At the HSE12+SOC level, the (110) surface of Ti2TaGe (space group P4/mmm) (9.4 Å film) shows a density of states within about 0.2 eV of the Fermi level of 0.479 states/eV per atom.
According to r²SCAN, a (110)-oriented slab of MgY<sub>2</sub>Au (roughly 8 Å in thickness, outermost Au sites occupied by Cu) (remark: doubtful) has a density of states within about 0.2 eV of the Fermi level of 0.941 states/eV per atom.
At the rev-vdW-DF2 level, a (110) slab of CaLa<sub>2</sub>Zn (space group P4mm, tetragonal) (film 7.7 angstroms in thickness) shows a density of states within about 0.2 eV of the Fermi level of 1.163 states/eV per atom.
As measured, FeCr2Se4 (C2/m) has an ordered moment of 3.4 μB (monoclinic, for Fe, neutron diffraction). According to r²SCAN, FeCr2Se4 (space group C2/m) has a density of states within about 0.2 eV of the Fermi level of 0.387 states/eV per atom, a spin polarisation near the Fermi level of 31.80 % and a largest spin moment on one atom of 3.119 μB.
Experiment gives DyRuAsO (Pmmn) an ordered moment of 7.6 μB (for Dy, give or take 0.1, at 1.5 K, by neutron diffraction, on a polycrystal). At the HSE06 level, DyRuAsO (space group P4/nmm) shows a density of states within about 0.2 eV of the Fermi level of 0.176 states/eV per atom, a spin polarisation near the Fermi level of 1.00 % and a largest spin moment on one atom of 4.931 μB.
According to PBEsol, V<sub>2</sub>Au<sub>3</sub> (space group P4/nmm, tetragonal) (remark: doubtful: the cells may be in different spin or electronic states, so their differences needn't come from the stated change) has a density of states within about 0.2 eV of the Fermi level of 0.887 states/eV per atom and a spin polarisation near the Fermi level of 30.96 %.
At the r²SCAN+SOC level, the (110) surface of Ta5Pt (space group C2/m) (12.7 Å film) shows a density of states within about 0.2 eV of the Fermi level of 0.714 states/eV per atom.
At the PBEsol level, Nb<sub>2</sub>RhCo (space group P4/mmm, tetragonal) shows a density of states within about 0.2 eV of the Fermi level of 0.915 states/eV per atom, a shear modulus (Hill average) of 70.99 GPa, a Young's modulus (Hill average) of 193.5 GPa, an elastic constant C11 of 360.5 GPa, an elastic constant C12 of 146.3 GPa and an elastic constant C13 of 180.9 GPa.
At the HSE06 level, the (110) surface of AgCu6 (space group Immm) (10.5 Å film) shows a density of states within about 0.2 eV of the Fermi level of 0.257 states/eV per atom.
According to optB88-vdW, the (11-20) surface of TiTaCN (space group R3m) (9.2 Å film) (remark: doubtful) has a density of states within about 0.2 eV of the Fermi level of 0.325 states/eV per atom.
At the r²SCAN level, the (101) surface of Ta2Al (space group I4/mcm) (9.9 Å film) shows a density of states within about 0.2 eV of the Fermi level of 0.780 states/eV per atom.
At the TASK level, a (110) slab of YScRuAg (space group P4mm, tetragonal) (film 9.3 angstroms in thickness) (remark: doubtful) shows a density of states within about 0.2 eV of the Fermi level of 0.601 states/eV per atom.
According to PBEsol, a (11-20) slab of diyttrium carbide (Y<sub>2</sub>C) (space group P-3m1, trigonal) (film 7.1 angstroms in thickness) has a density of states within about 0.2 eV of the Fermi level of 0.603 states/eV per atom.
At the HSE06 level, a (010) slab of Fe<sub>2</sub>Zr<sub>3</sub>Si<sub>4</sub> (space group C2/m, monoclinic) (film 7.8 angstroms in thickness) shows a density of states within about 0.2 eV of the Fermi level of 0.322 states/eV per atom, a spin polarisation near the Fermi level of -14.16 % and a largest spin moment on one atom of 2.930 μB.
At the BEEF-vdW level, Zr8Au (space group I4/mmm) shows a density of states within about 0.2 eV of the Fermi level of 1.355 states/eV per atom.
According to BEEF-vdW, Au<sub>2</sub>Al (space group Cmc2<sub>1</sub>, orthorhombic) has a density of states within about 0.2 eV of the Fermi level of 0.264 states/eV per atom.
According to HSE06, a (110) slab of NbPt<sub>2</sub> (space group I4/mmm, tetragonal) (film 7.2 angstroms in thickness) has a density of states within about 0.2 eV of the Fermi level of 0.476 states/eV per atom.
At the PBEsol level, a (001) slab of Ca<sub>4</sub>In<sub>2</sub>O (space group I4<sub>1</sub>/amd, tetragonal) (film 20.5 angstroms in thickness) shows a density of states within about 0.2 eV of the Fermi level of 0.625 states/eV per atom.
At the HSEsol level, MgY<sub>4</sub>Zn<sub>2</sub>Al (space group R-3m, rhombohedral) shows a density of states within about 0.2 eV of the Fermi level of 0.709 states/eV per atom.
At the PBEsol level, the (100) surface of In3Ga2Sn2 (space group C2/m) (15.3 Å film) (remark: doubtful) shows a density of states within about 0.2 eV of the Fermi level of 0.393 states/eV per atom.
According to PBEsol, a (010) slab of HfNb<sub>2</sub>TiO<sub>8</sub> (space group Cmm2, orthorhombic) (film 10.1 angstroms in thickness) has a density of states within about 0.2 eV of the Fermi level of 0.392 states/eV per atom, a spin polarisation near the Fermi level of 52.92 % and a largest spin moment on one atom of 0.407 μB.
At the PBEsol level, a (311) slab of L12 Fe<sub>3</sub>Ge (film 4.3 angstroms in thickness) (remark: doubtful: the cells may differ in a second way, such as a distortion that only some of them made, so their differences needn't come from the stated change) shows a density of states within about 0.2 eV of the Fermi level of 0.798 states/eV per atom, a spin polarisation near the Fermi level of -22.33 % and a largest spin moment on one atom of 2.539 μB.
According to HSE06, a (010) slab of ZrNb<sub>2</sub>C<sub>3</sub> (space group Immm, orthorhombic) (film 6.8 angstroms in thickness) has a density of states within about 0.2 eV of the Fermi level of 0.195 states/eV per atom.
At the WC level, Rh<sub>2</sub>Pt (space group I4/mmm, tetragonal) shows a density of states within about 0.2 eV of the Fermi level of 1.583 states/eV per atom and a mean Fermi velocity of 4.234 10⁵ m/s.